formula, symmetry, system, functional, remark, result, measured
In2S3, R-3c, "Ru substituting for In, 1 in 12", HSE06, -, theoretical widest gap near the Fermi level 0.689 eV; theoretical gap between filled and empty levels 0.689 eV; net spin moment of the cell 1 μB; largest spin moment on one atom 0.821 μB, "undoped In2S3 (β, I41/amd): band gap 2.0 eV (direct)"
CaCu2O4, "Pmna, #53", "Zn_Cu defect, 1 of 8 replaced", HSE06, -, theoretical widest gap near the Fermi level 1.629 eV; theoretical gap between filled and empty levels 1.629 eV; net spin moment of the cell 1 μB; largest spin moment on one atom 0.283 μB, -
Al6As3GaP4, "R3m, #160", "neutral Vac_As defect (site 1 of 3), 42-atom supercell", HSE06, doubtful, theoretical widest gap near the Fermi level 0.970 eV; net spin moment of the cell 1 μB, -
AgO3Sb, "C2/m, #12", "neutral Ag_Sb defect, 30-atom supercell", GW (G0W0 from r2SCAN), -, theoretical widest gap near the Fermi level 1.291 eV; theoretical gap between filled and empty levels 1.291 eV, "AgO3Sb (R-3): optical gap 2.5 eV (at room temperature, by spectroscopic ellipsometry, on a pressed pellet)"